First-principles data

According to DFT-r2SCAN, hexagonal ReB$_2$ (P6$_3$/mmc) has a magnetization M of 0.00 μB/atom.
According to r2SCAN+U, hexagonal SrCoO$_3$ (P6$_3$/mmc) (remark: the magnetic order is undecided) has a magnetization M of 0.20 μB/atom. When SrCoO3 (cubic perovskite, Pm-3m) is measured, the saturation moment per atom is 0.5 μB.
At the DFT-r2SCAN level, Ca2Sc2Ru3H2 (I4/mmm) shows a magnetization M of 0.00 μB/atom.
At the DFT-PBE level, CsCl-type ThAs shows a magnetization M of 0.00 μB/atom.